{"compound": "Rh2Te6Ti", "space_group": "P-31m", "method": "r²SCAN+D4", "formation energy from the elements [eV/atom]": -0.50}
{"compound": "AlLuOs", "space_group": "Pnma", "method": "r2SCAN", "formation energy from the elements [eV/atom]": -0.51}
{"compound": "Hf3SnO8", "space_group": "Cmmm", "expt.": "Hf3SnO8 (alloy, Pbcn): static permittivity 13 (dielectric measurement)", "method": "r2SCAN", "static ε_r": 21.4}
{"compound": "Bi2O3", "space_group": "C2/m", "system": "no spin", "expt.": "Bi2O3 (β, tetragonal, P-421c): band gap 2.58 eV", "method": "r2SCAN", "computed minimum direct band gap [eV]": 2.89}
{"compound": "Al16In15Sb31TcTe", "space_group": "Cm", "method": "r²SCAN+rVV10", "crystal density [g/cc]": 5.06, "ΔE vs. competing phases [meV per atom]": 59, "cohesive energy of the solid [eV/atom]": 3.23}
{"compound": "Ag7F32GdNbO8V7", "space_group": "P1", "method": "r2SCAN", "formation energy from the elements [eV/atom]": -2.65}
{"compound": "EuO16Sn12Sr3", "space_group": "P-6", "method": "r2SCAN", "remark": "the magnetic order is undecided", "magnetization M [Bohr magnetons per atom]": 0.22}
{"compound": "Bi4La2O21Sn6", "space_group": "Fdd2", "method": "r2SCAN", "shear modulus [GPa]": 72, "Young's modulus of elasticity [GPa]": 183}
{"compound": "Mg23SnN16", "space_group": "P1", "system": "(1-10) surface", "method": "r2SCAN", "remark": "may be polar", "specific surface energy [J m⁻²]": 1.27}
{"compound": "Pt7AuO15F", "space_group": "P31", "system": "(01-11) surface", "method": "r2SCAN", "specific surface energy [J m⁻²]": 1.49}
{"compound": "Ca2O8Pb3", "space_group": "C2/m", "system": "copper interstitial (Cu_i)", "method": "r2SCAN", "relaxation volume Ω_rel of an interstitial copper atom [Å^3]": 12.2, "Cu-induced change in net cell magnetic moment (one atom added) [μ_B]": 0.00}
{"compound": "Cs2AgBiBr6", "space_group": "Fm-3m", "system": "neutral Br vacancy", "method": "r²SCAN+rVV10", "vacancy-induced change in total magnetic moment [μ_B]": 1}
{"compound": "BaCu2Se2", "space_group": "I4/mmm", "method": "r2SCAN", "crystal density [g/cc]": 6.52, "ΔE vs. competing phases [meV per atom]": 28, "cohesive energy of the solid [eV/atom]": 4.00}
{"compound": "double perovskite CoLa2MnO6", "space_group": "P2_1/c", "method": "HSE06", "computed band gap E_g [eV]": 2.67}
{"compound": "NaSr4SiS4", "space_group": "P-42m", "system": "(001) surface", "method": "r2SCAN", "specific surface energy [J m⁻²]": 0.30}
{"compound": "IrOs2O6", "space_group": "P42/mnm", "system": "neutral O vacancy, O-rich", "method": "r2SCAN", "formation energy [eV]": 4.08}
{"compound": "CaO4Rb2Sn(0 0 1) slab", "space_group": "Pbcm", "method": "r²SCAN+rVV10", "IE (semilocal DFT) [eV]": 1.47, "E_vac − E_CBM (semilocal DFT) [eV]": -1.86}
{"compound": "As2In5P2Sb(4 2 -1) slab", "space_group": "C2", "method": "r²SCAN+rVV10", "specific surface energy [J m⁻²]": 0.71}
{"compound": "GdLiN4Si2(1 0 0) slab", "space_group": "Pca2_1", "method": "r2SCAN", "specific surface energy [J m⁻²]": 2.03}
{"compound": "ordered BeSe0.75S0.25", "space_group": "Pmn2_1", "method": "HSE06", "formation energy from the elements [eV/atom]": -0.99}
{"compound": "Ag16GaGdIn14S16Se16", "space_group": "P1", "method": "r²SCAN+rVV10", "crystal density [g/cc]": 5.39, "ΔE vs. competing phases [meV per atom]": 27, "cohesive energy of the solid [eV/atom]": 3.50}
{"compound": "Os2Pr(10-12) slab", "space_group": "P6_3/mmc", "method": "r²SCAN+rVV10", "work function Φ [eV]": 3.19}
{"compound": "AgBiRaTe3", "space_group": "Cmcm", "method": "r²SCANh", "formation energy from the elements [eV/atom]": -0.86}
{"compound": "monoclinic BaBiO3", "space_group": "C2/m", "method": "r2SCAN", "magnetization M [Bohr magnetons per atom]": 0.00}
{"compound": "Ba12Mo2O36Zr9", "space_group": "Cmmm", "system": "ion: O, by: vacancy, directions: 1", "method": "a learned potential (on structures that it relaxed and DFT didn't)", "MLIP migration energy for vacancy-mediated O diffusion along the most favorable pathway [eV]": 2.28}
{"compound": "CLa5Sn3(11-21) slab", "space_group": "P6_3/mcm", "method": "r2SCAN", "specific surface energy [J m⁻²]": 0.80}
{"compound": "AlRu2Si(2 1 0) slab", "space_group": "Fm-3m", "method": "r2SCAN", "work function Φ [eV]": 4.33}
{"compound": "Rb2Cd2BrCl5", "space_group": "Pmc21", "method": "HSE06", "computed band gap E_g [eV]": 3.36}
{"compound": "PbGd15O24", "space_group": "P-1", "method": "r2SCAN", "crystal density [g/cc]": 7.74, "cohesive energy of the solid [eV/atom]": 6.83}
{"compound": "Tc2Ga3Si", "space_group": "P4mm", "system": "(001) surface", "method": "r2SCAN", "specific surface energy [J m⁻²]": 1.05}
{"compound": "ordered Sr0.75Ca0.25O2", "space_group": "I4/mcm", "method": "HSE06", "computed band gap E_g [eV]": 4.85}
{"compound": "AcB6", "space_group": "Pm-3m", "method": "PBEsol", "bulk elastic modulus [GPa]": 181}